DFT results

Compound, Space group, System, Method, Remark, Result, experimental value
Mg2CdZn2Se5, "I-4m2, #119", -, r²SCAN+D3(BJ), -, theoretical smallest direct gap 2.132 eV, -
In2TiAlSb2P2, "P1, #1", -, r2SCAN, -, density 4.561 g/cm³; mean distance to the nearest neighbour 2.515 Å; lattice constant a 5.975 Å; lattice constant b 6.104 Å; lattice constant c 7.400 Å; mean distance from the Ti site to its 4 nearest neighbours 2.593 Å, -
molybdenum diphosphide, "C2/m, #12", at 6 GPa, r2SCAN, without LO-TO splitting, highest zone-center phonon frequency 495 cm⁻¹, -
Ga2AlP2As, "I-4m2, #119", at 3 GPa, GFN1-xTB (tight binding), -, volume 21.5 Å³ per atom, -
Ag2CuTaTe4, "P-42m, #111", -, r2SCAN, -, lowest optical phonon at the zone centre (negative if imaginary) 39.39 cm⁻¹; mean electronic relative permittivity 7.013; long-wavelength refractive index (mean over directions) 2.648, -
B2NP, P-4m2, +1.2% biaxial strain in the (110) plane, r2SCAN, -, theoretical smallest direct gap 1.564 eV, -
VSiGe, "P3212, #153", -, PET-OMat-S (machine-learned potential), -, volume 13.8 Å³ per atom, -
hcp elemental gallium, -, -, r2SCAN, -, "density of states within about 0.2 eV of the Fermi level 0.371 states/eV per atom; mean Fermi velocity 17.11 10⁵ m/s; Drude plasma energy (mean over directions) 13.22 eV; Drude plasma energy (in the basal plane) 13.23 eV; Drude plasma energy (along c) 13.19 eV; resistivity times mean free path, ρλ (mean over directions) 5.110 10⁻¹⁶ Ω m²", -
Hf3Al4B2, "R32, #155", -, LDA, -, volume 14.6 Å³ per atom, -
HfNbSi2C4, P3m1, -, mBEEF, -, theoretical band gap 0.00 eV, -
In7N2P5, "R3m, #160", -, PBEsol, -, elastic constant C44 28.57 GPa; Poisson's ratio (Hill average) 0.316; Vickers hardness (empirical estimate) 4.749 GPa; longitudinal speed of sound in a polycrystal 4.730 km/s; transverse speed of sound in a polycrystal 2.452 km/s; elastic Debye temperature 290.0 K, -
zinc orthogermanate, "I-42d, #122", on the lattice of Zn2SiO4, LDA, -, theoretical band gap 2.18 eV, "unstrained Zn2GeO4 (R-3): band gap = 4.4 eV (powder, diffuse reflectance)"
CsClF6, "R-3, #148", -, HSE06, -, theoretical smallest direct gap 4.586 eV, -
TaTiHf4Si4, "P4/m, #83", -, PET-OMat-S (machine-learned potential), -, bulk modulus 158 GPa, -
burnt lime, -, -1.6% biaxial strain in the (111) plane, HSE06+BSE, -, binding energy of the lowest direct exciton 0.477 eV; energy of the lowest bright exciton 5.096 eV; refractive index at 589 nm with excitons 2.045, "unstrained CaO (lime, cubic, Fm-3m): refractive index = 1.837 (at 589 nm)"
TiV2Mo, "Fm-3m, #225", -, r2SCAN, doubtful, electron-phonon coupling constant λ 1.905; electrons' mean free path at 300 K 1.082 nm, -
K2TlPO4, "I-42m, #121", -, HSE06, -, theoretical smallest direct gap 4.740 eV, -
C2Cl4S2, "P21/c, #14", -, HSE06+D3(BJ), -, lowest optical phonon at the zone centre (negative if imaginary) 18.23 cm⁻¹, -
Y2SeS2, "C2/c, #15", -, PBEsol, -, static dielectric constant 16.5, -
Cu2Ag5, "C2/m, #12", -, PBEsol, -, bulk modulus 129 GPa, -
LiAgGa2S4, I-42m, +1.2% biaxial strain in the (001) plane, LDA, without LO-TO splitting, highest zone-center phonon frequency 449 cm⁻¹, -
Zr2Pd, "Fmmm, #69", -, TM, -, density of states within about 0.4 eV of the Fermi level 0.715 states/eV per atom, -
ZnAl2GeN4, "Pm, #6", on the lattice of ZnAl2SnN4, PBEsol, -, lowest optical phonon at the zone centre (negative if imaginary) 140.7 cm⁻¹, -
RuCo2Ga, "Fm-3m, #225", -, HISS, -, elastic constant C44 118.8 GPa; largest spin moment on one atom 2.076 μB; Poisson's ratio (Hill average) 0.271, -
Mg5S4Te, "I-4m2, #119", -, r2SCAN, -, mean electron effective mass 0.31 electron masses, -
LiPdP, "F-43m, #216", -, PBEsol, -, volume 14.5 Å³ per atom, -
BaZnGa3, "I4mm, #107", -, r2SCAN, -, lowest optical phonon at the zone centre (negative if imaginary) 70.19 cm⁻¹, -
γ-trisilicon tetranitride, "Fd-3m, #227", +2% biaxial strain in the (111) plane, r2SCAN, -, theoretical smallest direct gap 3.516 eV, "unstrained Si3N4 (γ, spinel, Fd-3m): band gap = 5.05 eV (direct)"
GePb2Si2C4Sn, P1, -, HSE06, -, theoretical smallest direct gap 1.306 eV, -
SrCu2Al9, "P6/mmm, #191", -, PBEsol, -, lowest optical phonon at the zone centre (negative if imaginary) -63.17 cm⁻¹, -
Cs2SnBrCl3I2, "Fmm2, #42", +3% biaxial strain in the (100) plane, r²SCAN+D3(BJ), without LO-TO splitting, highest zone-center phonon frequency 277 cm⁻¹, -
Nb3Pd, Cmmm, -, HSE06, doubtful: it includes the strain energy of another functional's geometry, formation energy -0.22 eV per atom, -